CsPbCO₃F in P6̄m2, No. 187, +1.5% biaxial strain parallel to (0001) | PBEsol0 | calculated minimum direct energy gap: 5.801 eV | strain energy per atom: 1.952 meV/atom | average in-plane stress (σ_xx + σ_yy)/2 (tensile > 0): 1.419 GPa
RbBaSrO₆I in R3, No. 146 | GW (G0W0@PBE) | calculated minimum direct energy gap: 4.420 eV
MgZn₃Se₂Te₂ in P3m1, No. 156, (0001) in-plane biaxial strain of -3.6%, no out-of-plane cell relaxation | evGW@r2SCAN | calculated minimum direct energy gap: 2.385 eV
zinc tungsten oxide in P2/c, No. 13, uniaxial [001] strain of -1.2% | PBEsol | calculated minimum direct energy gap: 2.903 eV
C5P4 in R3c, at 0.5 GPa | HSE06+D3(BJ) | calculated minimum direct energy gap: 3.371 eV
thallium(I) orthovanadate in Imm2, No. 44, uniaxial [100] strain of +0.75% | TASK | calculated minimum direct energy gap: 3.526 eV
KB₂TaO₆ in R3̄, No. 148 | LDA | calculated minimum direct energy gap: 3.153 eV
Ga₃AlN₄ in Amm2, No. 38 | HSE06 | calculated minimum direct energy gap: 3.518 eV; vs experiment: Ga3AlN4 (alloy, P63mc): band gap 3.95 eV (film, 106 nm, 300 K, spectroscopic ellipsometry)
Sr₂CdSe₂F₂ in P4̄m2, No. 115 | GLLB-SC | calculated minimum direct energy gap: 3.592 eV
In₂GaAl₂As₅ in R3m, No. 160, lattice parameters set to In₂GaAl₂P₅ values | HSE06 | calculated minimum direct energy gap: 1.518 eV
AlSc₂In₃N₆ in P3m1, No. 156 | DSH | calculated minimum direct energy gap: 2.913 eV
InGa3Al2N6 in C222 | HSE06 | calculated minimum direct energy gap: 3.046 eV
Mg₂ZnSTe₂ in Imm2, No. 44 | mBEEF | calculated minimum direct energy gap: 2.404 eV
Cs₂AuBr in R3m, No. 160, lattice parameters set to Cs₂AuI values | r²SCAN | calculated minimum direct energy gap: 3.463 eV
MgTiIrGa in F4̄3m, No. 216, uniaxial [111] strain of -1% | HSE06 | calculated minimum direct energy gap: 1.757 eV | strain energy per atom: 1.495 meV/atom | uniaxial stress (tension positive): -3.100 GPa
HfZrNiS₄ in Cm, No. 8, +1% biaxial strain parallel to (001) | HISS | calculated minimum direct energy gap: 1.241 eV | strain energy per atom: 1.932 meV/atom | average in-plane stress (σ_xx + σ_yy)/2 (tensile > 0): 1.595 GPa